{"compound": "ZnCN₂", "space_group": "R3̄m", "method": "GGA-PBEsol", "bulk modulus [GPa]": 124}
{"compound": "TaMoCoPt intermetallic", "space_group": "Pmmm", "method": "HSE", "bulk modulus [GPa]": 274}
{"compound": "NaBaBi intermetallic", "space_group": "F4̄3m", "method": "GGA-PBEsol", "bulk modulus [GPa]": 22}
{"compound": "AgBC₄P₄", "space_group": "P4̄3m", "method": "PET-OMAD-S (machine-learned potential)", "bulk modulus [GPa]": 30}
{"compound": "BaSrRhNiO₆", "space_group": "F4̄3m", "method": "PET-OMat-S (machine-learned potential)", "bulk modulus [GPa]": 122}
{"compound": "IrCu₃Al₂ intermetallic", "space_group": "Cmmm", "method": "GGA-PBEsol", "bulk modulus [GPa]": 167}
{"compound": "Hf₂Mo₂CN₃", "space_group": "P4/mmm", "method": "SevenNet-0 (machine-learned potential)", "bulk modulus [GPa]": 306}
{"compound": "Sr₂SeH₂", "space_group": "I4/mmm", "method": "PET-MAD-S 1.6+D3(BJ) (machine-learned potential)", "bulk modulus [GPa]": 43}
{"compound": "trigonal BaSi2", "space_group": "P-3m1", "system": "at 1 GPa", "method": "GGA-PBEsol", "bulk modulus [GPa]": 62, "experiment": "BaSi2 (Pnma): bulk modulus = 27.94 GPa (powder, high-pressure X-ray diffraction)"}
{"compound": "ordered Sb₂STe₀.₅Se₁.₅", "space_group": "Pm", "method": "rVV10", "bulk modulus [GPa]": 36}
{"compound": "Zn₂Ge₃O₈", "space_group": "C2/m", "method": "GGA-PBEsol", "bulk modulus [GPa]": 161}
{"compound": "yttrium lutetium gallium boride Y₃LuGa₂B₂", "space_group": "Cm", "method": "GGA-PBEsol", "bulk modulus [GPa]": 87}